DFT results

At the RPBE level, NiCuSn2 (Pmma, #51) shows a formation energy from the elements of -0.11 eV atom⁻¹.
According to DFT (LDA), Co2Cu2InAl (P-6m2) has a DOS at EF of 0.649 states/eV per atom, a spin polarisation near the Fermi level of -33.29 % and a largest local magnetic moment (spin contribution) of 0.904 μ_B.
According to DFT-PBE, periclase (MgO) ((111) in-plane biaxial strain of +4.5%, no out-of-plane cell relaxation) has a low-frequency dielectric constant of 15.9. Experiment gives unstrained MgO (halite, Fm-3m) a static permittivity of 9.7.
According to DFT-PBE, ZrSi3O8 (Fmm2, #42) has a V/N of 21.1 Å³/atom.
According to DFT-PBEsol, K2NaBiF6 (P4/mmm, #123) (at 1.5 gigapascals) has a V/N of 18.0 Å³/atom.
At the MACE-MPA-0+D3(BJ) (machine-learned potential) level, Cu2InGaO4 (P-3m1, #164) (+0.5% uniaxial deformation along [0001]) shows an E(ε) − E(0) of 0.283 meV/atom and a σ (uniaxial, tension positive) of 1.440 GPa.
According to DFT-PBE, Co2AgPd2Si5 (P4mm, #99) has a density of states N(E) averaged over approximately EF ± 0.2 eV of 0.518 states/eV per atom.
At the DFT-PBEsol level, Ga2BiSe4 (P4/nnc) shows an electron band mass of 0.28 m0.
At the DFT-HSE06 level, HfTi3O8 (C222, #21) (ε = +2.25% along [100], all other strain components zero) shows a calculated minimum direct band gap of 3.683 eV.
At the PBE0@PBE level, Ba2LaTaO6 (R-3, #148) (at 8 gigapascals) shows a calculated minimum direct band gap of 6.388 eV.
At the DFT-PBE level, WMoTe4 (Cc) shows a calculated electronic band gap of 0.82 eV.
According to SevenNet-l3i5+D3(BJ) (machine-learned potential), NaLaSn2O6 (I-42m, #121) (remark: without LO-TO splitting) has an ω_max(Γ) of 742 cm⁻¹.
At the DFT-PBEsol level, antifluorite Mg2Pb shows an incompressibility of 39 GPa. Measurements on it find a bulk modulus of 38.6 GPa (Voigt average from measured stiffnesses).
According to DFT-PBEsol, LiNbNCl (P-6m2, #187) (at 3 gigapascals) has a lattice parameter along the a axis of 3.012 angstrom, a length of lattice vector c of 12.77 angstrom, a crystal density of 4.941 g/cm3, an average nearest-neighbor distance ⟨dNN⟩ of 2.287 angstrom, a shortest Nb–neighbor distance in the first coordination shell of 2.155 angstrom and a longest Nb bond length in the first coordination shell of 2.551 angstrom.
According to LDA (VWN), a two-dimensional (2D) nanosheet of FeNbSe4 has a density of states N(E) averaged over approximately EF ± 0.2 eV of 0.271 states/eV per atom.
At the GFN1-xTB (tight binding) level, W4S3Se5 (P3m1, #156) (+1% biaxial strain parallel to (0001)) shows an E(ε) − E(0) of 2.404 meV/atom and a direction-averaged in-plane stress σip (positive for tension) of 2.084 GPa.
According to r2SCAN+D3(BJ), WMoP2I2 (Pmc21, #26) has a longest P bond length in the first coordination shell of 2.642 angstrom.
At the DFT-PBEsol level, K2LiGaH6 (Fm-3m) (at 3 GPa) shows a V/N of 10.6 Å³/atom.
At the revPBE level, In6PAs3Sb2 (P3m1) (remark: doubtful: it includes the strain energy of another functional's geometry) shows a formation energy from the elements of -0.01 eV atom⁻¹.
At the DFT-PBE level, zinc-blende HgSe (F-43m) (-2.4% biaxial strain in the (111) plane) (remark: without LO-TO splitting) shows an ω_max(Γ) of 118 cm⁻¹. Experiment gives unstrained HgSe (F-43m) a highest zone-centre phonon of 133 cm⁻¹ (90 K, Raman scattering).
According to rev-vdW-DF2, a two-dimensional (2D) nanosheet of VSnSe4 has a magnetic moment per atom of 0.14 μ_B/atom.
According to DFT-PBEsol, ScYAl2N4 (P2/m, #10) (remark: without LO-TO splitting) has an ω_max(Γ) of 676 cm⁻¹.
According to SevenNet-l3i5 (machine-learned potential), Mo2GeC (P3m1, #156) (remark: doubtful: it relaxed to a cell whose proportions differ from the given one's by over 8%) has a formation energy from the elements of 0.37 eV atom⁻¹.
According to DFT-PBEsol, TaGeC2 (P63mc, #186) (using the TaSiC2 cell parameters) has a density of states N(E) averaged over approximately EF ± 0.2 eV of 0.300 states/eV per atom.
At the CHGNet 0.3.0 (machine-learned potential) level, chalcopyrite ZnGeAs2 (I-42d, #122) (-3% uniaxial deformation along [001]) shows a V/N of 23.7 Å³/atom. Experimentally, unstrained ZnGeAs2 (I-42d) has a volume of 22.40 Å³/atom (diffraction).
At the DFT-HSE06 level, TaVO5 (P2/m, #10) (at 15 gigapascals) shows a calculated minimum direct band gap of 2.067 eV.
At the DFT-r2SCAN level, CrMoN2 (P-3m1, #164) (ordered P-3m1 structure with 25% unlike-atom pairs) (remark: doubtful: it includes the strain energy of another functional's geometry) shows an E − E(Cm ordering) of -3.937 meV/atom.
According to DFT-PBE, Mg2ZrTiO6 (P4/mmm, #123) has an electron band mass of 0.27 m0.
At the rev-vdW-DF2 level, LaSn3 (Pm-3m) (on the lattice of LaPb3) shows a lowest optical-branch frequency at the BZ center (negative for an imaginary mode) of 41.45 cm⁻¹.
According to PBE0, ilmenite MgSnO3 has a calculated minimum direct band gap of 5.135 eV.
According to DFT-PBE, YN (Fm-3m, #225) (using the ScN cell parameters) has a longitudinal acoustic velocity (polycrystalline average) of 9.347 km/s, a vt (polycrystal) of 5.034 km/s and a ΘD (elastic) of 740.7 K.
At the DFT-r2SCAN level, GdRu2Ge2 (I4/mmm, #139) shows a density of states N(E) averaged over approximately EF ± 0.2 eV of 0.478 states/eV per atom, a spin polarisation near the Fermi level of -4.19 % and a largest local magnetic moment (spin contribution) of 6.832 μ_B.